First-principles data

SnO in Pbca, no. 61 | r²SCAN | mean electron mass 0.61 electron masses
Li2CaGeO4 in I-42m | HSE06 | volume 10.9 Å³ per atom [expt.: volume 10.89 Å³/atom (diffraction)]